Computed values

With PET-MAD-S 1.6 (machine-learned potential), we obtain for rock-salt InN (Fm-3m) (remark: without LO-TO splitting) an ω_max(Γ) of 285 cm^-1. As measured, InN (F-43m) has a highest zone-centre phonon of 457 cm⁻¹ (film, Raman scattering). With DFT (PBE), we obtain for Pd2HgAg (C2/m, monoclinic) an average nearest-neighbor distance at the 12-coordinate Hg site of 2.904 Å. Calculations on Ta2O5 (Cmmm) (+1.5% uniaxial strain along [001]) with DFT (PBE) yield a lattice constant a of 3.865 Å, a b-axis length of 13.13 Å, a lattice constant c of 3.948 Å, a density of 7.322 g/cc, an average nearest-neighbor distance of 1.956 Å and a shortest Ta nearest-neighbour distance of 1.913 Å. Experimentally, unstrained Ta2O5 (rhombic) has a density of 8.2 g/cm³. With SevenNet-l3i5 (machine-learned potential), we obtain for VMn2 (P6_3/mmc, hexagonal) an elastic stiffness constant C44 of 70.64 GPa, an isotropic Poisson ratio (VRH) of 0.350, a speed of sound (longitudinal, polycrystalline) of 6.763 km/s, a polycrystalline transverse sound velocity of 3.245 km/s and a Debye temperature ΘD from the average sound velocity of 479.8 K. Calculations on cubic NbC (pressure: 4.5 GPa) with optB88-vdW yield a computed Eg of 0.0 eV. Experiment gives NbC (NaCl type, Fm-3m) at ambient pressure a band gap of 0 eV (a metal, no gap). Calculations on Ba2ZrTiO6 (Fm-3m) (-1.5% uniaxial strain along [111], other dimensions held) with DFT (PBE) yield an E_strained − E_unstrained of 3.056 meV/atom and a uniaxial stress (tension positive) of -4.486 GPa. Calculations on RbCuScN2 (P-4m2, tetragonal) with HSE06 hybrid DFT yield a maximum spin magnetic moment on a single atom of 0.440 Bohr magnetons. With DFT (PBEsol), we obtain for Nb (Im-3m, cubic) (pressure: 16 GPa) a V/N of 16 Å3/atom. In the lab, Nb (Im-3m) at ambient pressure shows a volume of 18.07 Å³/atom (diffraction). With r2SCAN+rVV10, we obtain for NiMn (Amm2, orthorhombic) (pressure: 10 GPa) an electronic DOS in a window of about ±0.4 eV centered on the Fermi energy of 0.918 states/eV per atom and a maximum spin magnetic moment on a single atom of 2.954 Bohr magnetons. Calculations on MgTiGeO5 (Amm2, orthorhombic) (+2.4% equibiaxial strain in (010), other strain components zero) with DFT (PBEsol) (remark: doubtful) yield a harmonic mean of the directional hole effective masses of 2.297 m0. With DFT (PBEsol), we obtain for CaCu2S2 (I4/mmm, tetragonal) a ΔEf of -0.9 eV per atom. Calculations on In2GaAlO6 (P-6m2) (+3% biaxial strain in the (11-20) plane) with DFT (PBE) yield a lattice strain Δd/d0 of the (11-20) planes of -2.533 %. With DFT (PBE), we obtain for CuAl2 (I4/mmm, tetragonal) a ΔEf of -0.1 eV per atom. As measured, CuAl2 (I4/mcm) has a formation enthalpy of -9.75 kcal/mol, or -0.141 eV/atom (298 K). Calculations on Zn2STe (P-4m2, tetragonal) (-0.75% biaxial strain parallel to (110)) with PBE0@PBE yield a computed min. direct gap of 2.465 eV. With r2SCAN meta-GGA, we obtain for BaAl2HfO6 (P4/mmm) a harmonic mean of the directional hole effective masses of 2.041 m0. Calculations on Zn3GeO4 (R3m, rhombohedral) with DFT-LDA (remark: doubtful) yield a harmonic mean of the directional hole effective masses of 3.029 m0. Calculations on cubic perovskite BaZrO3 with PW91 yield a computed min. direct gap of 3.373 eV. As measured, it has a smallest direct gap of 4.89 eV (cubic perovskite, UV-visible transmittance). With PET-OMAD-S (machine-learned potential), we obtain for Zn4GeSi3N8 (P-4, tetragonal) an elastic stiffness constant C44 of 152.6 GPa, an isotropic Poisson ratio (VRH) of 0.265, a speed of sound (longitudinal, polycrystalline) of 8.052 km/s, a polycrystalline transverse sound velocity of 4.551 km/s and a Debye temperature ΘD from the average sound velocity of 688.3 K. Calculations on alpha-LiFeO2-type LiInO2 (-1.2% biaxial strain parallel to (001)) with PET-OMat-S (machine-learned potential) yield a V/N of 11 Å3/atom. Calculations on ScCu2GaO4 (P-3m1) with MACE-MPA-0 (machine-learned potential) yield an elastic stiffness constant C44 of 25.57 GPa, an isotropic Poisson ratio (VRH) of 0.344, a speed of sound (longitudinal, polycrystalline) of 6.120 km/s, a polycrystalline transverse sound velocity of 2.984 km/s and a Debye temperature ΘD from the average sound velocity of 431.0 K. With rigid-ion Morse (force field), we obtain for CoZnO2 (P3m1, trigonal) (ordering with P3m1 symmetry, 50% of pairs unlike) a V/N of 12 Å3/atom. With DFT (PBE), we obtain for purple plague (AuAl2) (Fm-3m) (-0.75% uniaxial strain along [001]) (remark: without LO-TO splitting) an ω_max(Γ) of 262 cm^-1. With DFT (PBE), we obtain for SrTi2HfO6 (R32, rhombohedral) a net magnetic moment μ of 0.2 μ_B/atom. With rSCAN, we obtain for a two-dimensional crystal of PtS2 (+2.4% in-plane biaxial strain) a frequency of the lowest Γ-point optical mode (negative values denote imaginary frequencies) of 291.3 cm^-1. Calculations on Sc2InN3 (C2/m, monoclinic) (+3.6% [010]/[001] shear strain) with DFT (PBEsol) yield an average nearest-neighbor distance of 2.223 Å, a shortest Sc nearest-neighbour distance of 2.204 Å and a longest Sc–neighbour distance in the first coordination sphere of 2.307 Å. Calculations on Mg3ZnO4 (Pm-3m, cubic) (+2% equibiaxial strain in (001), other strain components zero) with GW (G0W0 from PBE) yield a computed min. direct gap of 4.704 eV. With PBE+U, we obtain for Mg3MnSi2O8 (P2_1/c, monoclinic) a maximum spin magnetic moment on a single atom of 4.620 Bohr magnetons. Calculations on MoReSe4 (P-6m2, hexagonal) with PBE+D3(BJ) yield a V/N of 19 Å3/atom. Calculations on rhombohedral LaFeO3 with MACE-MPA-0 (machine-learned potential) yield a V/N of 13 Å3/atom. When LaFeO3 (Pnma) is measured, the volume is 12.11 Å³/atom (diffraction). Calculations on a two-dimensional crystal of ZrS2 (fixed SnS2 cell) with PET-MAD-S 1.6 (machine-learned potential) yield a frequency of the lowest Γ-point optical mode (negative values denote imaginary frequencies) of 168.1 cm^-1. With DFT (PBEsol), we obtain for NaTl2Bi (Fm-3m, cubic) (remark: doubtful: differences from other cells or methods may come from unequal k-meshes, smearings or other settings; without LO-TO splitting) an ω_max(Γ) of 123 cm^-1. Calculations on BaSrZr2O6 (P4/mmm) (at 6 GPa) with r2SCAN meta-GGA yield a lattice constant a of 5.844 Å, a lattice constant c of 4.130 Å, a density of 5.926 g/cc, an average nearest-neighbor distance of 2.235 Å, a shortest Ba nearest-neighbour distance of 2.922 Å and a longest Ba–neighbour distance in the first coordination sphere of 2.940 Å.